As4Sb4Se5STe6 (P-1) was studied in PBE+D3(BJ), where its formation energy equals -0.11 eV/atom.
An ultrathin sheet of WMoS2Te2 (Pm) (1 layer) was studied in DFT-LDA (remark: doubtful: it includes the strain energy of another functional's geometry), where its formation energy equals -0.54 eV/atom.
When ZnS (phase not stated) is measured, the formation enthalpy is -206 kJ/mol (298 K). Within PET-MAD-S 1.6 (machine-learned potential), wurtzite zinc sulfide is found to have a formation energy of -1.02 eV/atom.
Within AM05, Ga3Al3As2P4 (Cm) (remark: doubtful: it includes the strain energy of another functional's geometry) is found to have a formation energy of -0.43 eV/atom.
Within DFT-LDA, Zn3Si2GeN6 (C2/m) (remark: doubtful: it includes the strain energy of another functional's geometry) is found to have a formation energy of -0.47 eV/atom.
Within DFT (PBEsol), YSc3AlN5 (Imm2) is found to have a formation energy of -1.77 eV/atom.
Within r2SCAN meta-GGA, Ni6In2BiSb (Pmm2) (remark: doubtful: it includes the strain energy of another functional's geometry) is found to have a formation energy of -0.02 eV/atom.
MgZn2As2P4 (P-42m) was studied in DFT (PBEsol) (remark: doubtful: it includes the strain energy of another functional's geometry), where its formation energy equals 0.11 eV/atom.
When MgCrO4 (phase not stated) is measured, the formation enthalpy is -1342.8 kJ/mol (298 K). MgCrO4 (magnesium chromate) (Cmcm) was studied in WC (remark: doubtful: it includes the strain energy of another functional's geometry), where its formation energy equals -2.18 eV/atom.
Experiment gives TiO2 (P42/mnm) a formation enthalpy of -3.261 eV/atom (298 K, CODATA review of thermochemical data). Within DFT (PBEsol), TiO2(B) (C2/m) is found to have a formation energy of -3.11 eV/atom.
Within PET-OMat-S (machine-learned potential), NbTaV2Se8 (P-1) is found to have a formation energy of -0.61 eV/atom.
Hf2NbC3 (Immm) was studied in r2SCAN meta-GGA (remark: doubtful: it includes the strain energy of another functional's geometry), where its formation energy equals -1.04 eV/atom.
Within PET-OMAD-S (machine-learned potential), Al2BP3 (I-4m2) is found to have a formation energy of -0.32 eV/atom.
An ultrathin sheet of BiSb3Te6 (Pm) (1 layer) was studied in PBE+D3(BJ), where its formation energy equals -0.06 eV/atom.
Within SevenNet-0 (machine-learned potential), In2GaAlO6 (R3) is found to have a formation energy of -1.97 eV/atom.
In experiments on PbO (Pbcm), the formation enthalpy is -217 kJ/mol (β, orthorhombic). Within PBE+D3(BJ), beta-PbO (Pbcm) is found to have a formation energy of -1.12 eV/atom.
Within DFT (PBEsol), CsAgO (I4/mmm) is found to have a formation energy of -0.79 eV/atom.
Within DFT (PBEsol), Sc6YGa3N10 (Amm2) is found to have a formation energy of -1.43 eV/atom.
Within PET-MAD-S 1.6+D3(BJ) (machine-learned potential), InGa3Se3S (P3m1) is found to have a formation energy of -0.69 eV/atom.
Ca2SeTe (R3m) was studied in MACE-MPA-0 (machine-learned potential), where its formation energy equals -1.61 eV/atom.
TaSnSe4 (P2/m) was studied in DFT-LDA, where its formation energy equals -0.55 eV/atom.
Within r2SCAN meta-GGA, Zn3Sb2P4 (P-43m) is found to have a formation energy of 0.18 eV/atom.
Within MACE-MPA-0 (machine-learned potential), a sheet of WTiTeSe3 is found to have a formation energy of -0.70 eV/atom.
Within r2SCAN meta-GGA, AlBN2 (R3m) is found to have a formation energy of -1.14 eV/atom.